We ran PBE0 on Mn5Si3-type Zr<sub>5</sub>Si<sub>3</sub> and found that its atomic volume is 19.1 Å3/atom. Experiment gives it a volume of 18.71 Å³/atom (diffraction). We ran vdW-DF3-opt2 on rocksalt lead(II) telluride in Fm-3m and found that its a-axis length is 6.504 Å. Measurements on it find a = 6.446 Å (rock-salt). When europium titanium oxide in Pm-3m is calculated with AM05, the atomic volume is 11.7 Å3/atom. When it is measured, the volume is 11.91 Å³/atom (diffraction). When eulytine-type BGO is calculated with r²SCAN+D4, the static relative permittivity is 15.6. Experimentally, it has a static permittivity of 16 (eulytine, single crystal). When Bi<sub>2</sub>Ge<sub>3</sub>O<sub>9</sub> in P6<sub>3</sub>/m is calculated with LAK, the C<sub>33</sub> is 80.3 GPa, the C<sub>44</sub> is 34.7 GPa and the C<sub>66</sub> is 41.6 GPa. When bismuth orthosilicate in I-43d is calculated with r²SCANh, the a-axis length is 10.297 Å. Experiment gives it a = 10.27 Å (eulytite). When CeRu2Si2 in I4/mmm is calculated with r²SCAN0, the a-axis length is 4.204 Å and the unit-cell edge length c is 9.814 Å. Experimentally, it has a = 4.192, c = 9.78 Å (ThCr2Si2 type). When matlockite-type bismuthyl bromide is calculated with r²SCAN0, the a-axis length is 3.899 Å and the unit-cell edge length c is 8.526 Å. In experiments on it, a = 3.93 Å (tP6). When α-tin(II) selenide in Pnma is calculated with HSEsol, the C<sub>33</sub> is 39.7 GPa, the C<sub>44</sub> is 41.1 GPa and the C<sub>66</sub> is 21.4 GPa. When titanium dibromide in P-3m1 is calculated with r²SCAN0, the atomic volume is 28.6 Å3/atom. We ran DFT-r2SCAN on Pb<sub>2</sub>(VO)<sub>3</sub>(SeO<sub>3</sub>)<sub>5</sub> in Pnma and found that its atomic volume is 14.8 Å3/atom. Experimentally, Pb2(VO)3(SeO3)5 (Pnma) has a volume of 14.74 Å³/atom (293 K, diffraction). We ran HSEsol on Pb7Bi4Se13 in C2/m and found that its calculated direct gap E<sub>g</sub>^dir is 0.85 eV. In experiments on Pb7Bi4Se13 (C2/m), the optical gap is 0.23 eV (at an unstated temperature, by diffuse reflectance). When MAX-phase Ti<sub>2</sub>GeC is calculated with MS2, the atomic volume is 13.1 Å3/atom. When rocksalt table salt (on the r2SCAN structure) is calculated with r²SCAN with independent particles and HSE06's gap, at long wavelengths, the n is 1.58 and the Δn is 0.000. In the lab, it shows a refractive index of 1.544 (halite, cubic, at 589 nm). We ran revPBE on B2 TiCo in Pm-3m and found that its atomic volume is 13.6 Å3/atom. When barringerite (diiron phosphide) is calculated with DFT (LDA), the C<sub>33</sub> is 445 GPa, the C<sub>44</sub> is 147 GPa and the C<sub>66</sub> is 90.9 GPa.